DFT results

CuNi2TeO6 (R3), neutral Ni vacancy (site 2 of 2), 40-atom cell by r2SCAN+rVV10 → maximum site-projected spin moment 1.675 μ_B
Ruddlesden-Popper Ba2ZrO4(100), 4.2 Å slab by HSE06 → mean nearest-neighbour (NN) spacing 2.181 Å, slab thickness between the outermost nuclei 2.994 Å, shortest nearest-neighbor distance 1.918 Å
CrPdP(10-10) (P-62m, hexagonal), 16.4 Å slab by HISS → E_vac − EF 4.5 eV
Nb2Co2In (P4/mbm, tetragonal) by HISS → calculated band gap 0.0 eV
Mn6Co5Ge (Cmmm), (010) surface, 18.1 Å film by PET-OMat-S (machine-learned potential) → surface energy σ 2.3 J m-2
dinickel silicide, (100) surface slab, ca. 8 Å thick, outermost nickel exchanged for palladium by PBEsol → mean nearest-neighbour (NN) spacing 2.241 Å, geometric thickness (center to center of the outermost atoms) 7.398 Å, nearest-neighbor distance between a substituted site and the rest of the film 2.366 Å
TlFeF6 (R-3, rhombohedral), neutral native F interstitial (F_i), supercell size: 32 atoms by vdW-DF-cx → net spin magnetic moment per cell 19 μ_B, maximum site-projected spin moment 4.121 μ_B
zircon lutetium orthovanadate by WC → calculated widest DOS gap near the Fermi level EF 2.893 eV, calculated gap between the highest occupied and lowest unoccupied levels 2.893 eV [expt.: band gap = 3.8 eV (single crystal)]
ilmenite-type calcium stannate(11-20), 5.5 Å slab by BLYP → valence band maximum below the vacuum level 5.6 eV [expt.: CaSnO3 (Pnma): ionisation energy = 8.207 eV (film, 17 nm, in situ UPS)]
Pd3Se4 (R-3m, rhombohedral), P dopant on a Se site (PSe) (site 1 of 2), 1-in-16 replacement by HSE06+D3(BJ) → substitutional energy 0.8 eV
pyrite-type SnO2 (Pa-3), Mo substituting for Sn, 6.25% Mo by DD-RSH-CAM (remark: doubtful) → calculated widest DOS gap near the Fermi level EF 2.006 eV [expt.: undoped SnO2 (phase not stated): band gap = 3.5 eV (before swift heavy ion irradiation)]
Cu3Pd5Sn3 (Cm, monoclinic) by PBEsol (remark: doubtful: the cell and its end members may not have kept one structure) → mixing energy relative to Pd8Sn3 and Cu8Sn3 in the C2/m structure -47.40 meV per atom
InTeS(010) (P2_1/c, monoclinic), 10.4 Å slab by MS-B86bl → electron affinity χ 4.4 eV
PdRhSe3 (R-3) by PET-OMAD-S (machine-learned potential) (remark: without LO-TO splitting) → highest optical phonon frequency at Γ 242 cm⁻¹
Sc2SbSe(100) (Pnma, orthorhombic), 16.9 Å slab by HISS → calculated band gap 0.0 eV
Tl2RuCl2Br4(110) (C2/m, monoclinic), 11.3 Å slab by HSE06 → net magnetic moment μ 0.2 Bohr magnetons per atom
Zr2Ru3PdSi3 (Amm2, orthorhombic), neutral vacancy on the Ru sublattice (VRu) (site 2 of 2), 36-atom supercell, elemental reference states by r2SCAN+SOC (remark: doubtful: it includes the strain energy of another functional's geometry) → formation enthalpy 1.5 eV
monoclinic Y2O3 (C2/m), Ta substituting for Y (site 2 of 3), 1 in 18 by LDA (remark: doubtful: the moment doesn't fit the electron count, so bands are partly filled on this k-mesh) → net spin magnetic moment per cell 1.873 μ_B, maximum site-projected spin moment 0.785 μ_B
ordered Hf0.25Zr0.75Co (Pmmm, orthorhombic), neutral vacancy on the Hf sublattice (VHf), 32-atom supercell, elemental reference states by HSE06 (remark: doubtful: it includes the strain energy of another functional's geometry) → formation enthalpy 0.0 eV
Rh2Sn(001) (Pnma, orthorhombic), 4.0 Å slab by r2SCAN → density of electronic states g(E) within roughly 0.2 eV on either side of the Fermi level 1.313 states/eV per atom
Sc2Rh4ZnIn (C2/m, monoclinic) by PBEsol → calculated band gap 0.0 eV
W4Ni9(10-11) (R-3m, rhombohedral), 7.9 Å slab by r2SCAN → density of electronic states g(E) within roughly 0.2 eV on either side of the Fermi level 1.132 states/eV per atom
NbPt2 (Immm), (100) surface, 4.2 Å film by r2SCAN → density of electronic states g(E) within roughly 0.2 eV on either side of the Fermi level 1.155 states/eV per atom
diamond-cubic Ge (Fd-3m) by PBEsol → isotropic Poisson ratio (VRH) 0.219, polycrystalline longitudinal sound velocity 5.004 km/s, polycrystalline transverse sound velocity 3.002 km/s, elastic Debye temperature θD 347.7 K [expt.: Poisson's ratio = 0.278 (cubic), longitudinal speed of sound = 5400 m/s (low frequency), transverse speed of sound = 3.2 km/s (cubic), Debye temperature = 360 K (diamond type)]